Calculated properties

Task: estimate the rVV10 result for C3H7NO2Se (P2_12_12_1) (on the lattice of C3H7NO2S) (remark: doubtful).
Answer: orientationally averaged effective hole mass (harmonic average) 6.329 m₀

Task: estimate the r2SCAN result for BaYMn4P4 (P4/mmm) (at 1.5 GPa).
Answer: total magnetic moment per atom 0.80 μB per atom

Q: What does PBEsol give for AlLaSe2 (Cm)?
A: The E_onset (α = 10 μm⁻¹) is 1.154 eV, the R(589 nm) is 45.69 %, the optical constant n at 589 nm is 3.249, the imaginary part of the refractive index at 589 nm is 2.424, the optical constant n at 193 nm is 1.611 and the imaginary part of the refractive index at 193 nm is 2.342.

Task: estimate the HSE06 result for Nb11Ti (Cmmm) (-2% uniaxial strain along [100]).
Answer: volume 17.7 A^3/atom

Task: estimate the ωB97X result for montroydite (mercury monoxide) (Pnma) (-1.6% biaxial strain in the (010) plane).
Answer: computed direct gap Eg,dir 7.932 eV

Q: What does SCAN give for GeBiTe3 (P21/m)?
A: The density of electronic states g(E) within roughly 0.2 eV on either side of the Fermi level is 0.497 states/eV per atom.

Q: What does rMS-RPBEl give for Mo2Ta (Fd-3m)?
A: The volume is 16.9 A^3/atom.

Q: What does BEEF-vdW give for Hg2MgMn2Te5 (Cm) (spins alternating (010) planes)?
A: The total magnetic moment per atom is 0.00 μB per atom.

Task: estimate the r2SCAN result for HNaTe (P2_1/m) (remark: doubtful).
Answer: orientationally averaged effective hole mass (harmonic average) 0.591 m₀

Q: What does MACE-MPA-0 (machine-learned potential) give for Mg6O8W (Fm-3m)?
A: The polycrystalline P-wave velocity is 6.950 km s⁻¹, the aggregate shear-wave velocity VS is 3.977 km s⁻¹ and the Debye temperature ΘD from the average sound velocity is 597.0 K.

Task: estimate the PET-OMat-S (machine-learned potential) result for CrMn2Br6 (C2/m) (remark: doubtful: it includes the strain energy of another functional's geometry).
Answer: E_f -0.89 eV atom⁻¹

Task: estimate the N12 result for Al7PSb6 (I-4m2) (+0.5% uniaxial strain along [100]).
Answer: strain-induced change in total energy 0.179 meV per atom and axial stress under uniaxial loading (tensile positive) 0.440 GPa

Task: estimate the MACE-MPA-0+D3(BJ) (machine-learned potential) result for HfSn2S6 (P-31m).
Answer: volume 22.3 A^3/atom

Q: What does HISS give for CoRh6Pt (P4/mmm)?
A: The computed band gap is 0.00 eV.

Q: What does HSE06 give for gadolinium copper oxide (I4/mmm) (at 8 GPa) (remark: doubtful: a missing or small moment may come from starting with too little spin, or none)?
A: The computed band gap is 0.00 eV.
As measured, Gd2CuO4 (I4/mmm) at ambient pressure has an optical gap of 1.36 eV.

Q: What does rMGGAC give for NiPt2Ru3 (R3m)?
A: The density of electronic states g(E) within roughly 0.2 eV on either side of the Fermi level is 1.214 states/eV per atom.

Task: estimate the LDA result for potassium cyanide (R3m) (at 10 GPa).
Answer: volume 13.7 A^3/atom

Q: What does PBEsol give for MnO4TiV (Cm)?
A: The spin polarization near EF is -58.56 % and the largest atomic spin magnetic moment is 4.146 μ_B.

Q: What does SevenNet-l3i5 (machine-learned potential) give for MoCo3Si2 (P4/mmm) (on the lattice of MoRu3Si2)?
A: The isotropic shear modulus μ (Hill approximation) is 17.09 GPa, the VRH Young's modulus is 46.95 GPa, the elastic modulus C11 is 63.30 GPa, the elastic modulus C12 is 61.34 GPa, the elastic modulus C13 is 55.38 GPa and the elastic modulus C33 is 93.71 GPa.

Task: estimate the SevenNet-0+D3(BJ) (machine-learned potential) result for C10H7I2NO3S (P-1) (remark: doubtful: it relaxed to a cell whose proportions differ from the given one's by over 8%; without LO-TO splitting).
Answer: highest phonon wavenumber at q = 0 (without LO–TO splitting) 2975 cm-1

Task: estimate the HSE06 result for BMg2Pt4 (Cmmm) (-2% biaxial strain in the (001) plane).
Answer: computed band gap 0.00 eV

Q: What does PBEsol give for FScSe (C2/m) (on the lattice of InSeF)?
A: The computed direct gap Eg,dir is 2.312 eV.

Task: estimate the r2SCAN result for rhombohedral bismuth iron oxide (R3c) (+2.25% shear strain between [1-100] and [0001]).
Answer: me* 4.27 m₀

Task: estimate the HSE06 result for orthorhombic barium silicide (+0.75% biaxial strain in the (010) plane).
Answer: computed direct gap Eg,dir 1.518 eV
Experimentally, BaSi2 (Pnma) has a smallest direct gap of 1.39 eV (film, 500 nm, 295 K, direct absorption edge from photocurrent spectrum).